Computed values

Formula	Space group	lab value	Theory	Remark	Result
rocksalt BaSe	-	highest zone-centre phonon 100 cm⁻¹ (infrared reflection TO mode)	PET-OMat, harmonic, on a structure that the potential relaxed and DFT didn't	without LO-TO splitting	highest zone-center phonon frequency 99 cm-1
grossular (Al₂Ca₃Si₃O₁₂)	-	-	r²SCAN	-	cohesive energy 6.38 eV per atom
L12 Al₃U	-	-	GGA-PBE	-	spin moment of U 2.05 μB
tetragonal LaOBr	No. 129	a = 4.145, c = 7.359 Å (PbFCl type)	RPBE	it relaxed far from the starting structure	lattice constant a 4.122 Å; lattice constant c 10.332 Å
triclinic MnCu₆La₄S₁₀	No. 2	-	r2SCAN0	-	calculated least direct gap 3.44 eV
Ru2Ge3	P-4c2	band gap 0.34 eV (high-temperature, thermal gap)	HSE	-	calculated band gap 0.81 eV
monoclinic Ga₂MgS₄	No. 15	-	BLYP	-	formation energy -0.95 eV/atom
CsCl-type AuTm	-	a = 3.516 Å (diffraction)	revTPSS	-	lattice constant a 3.505 Å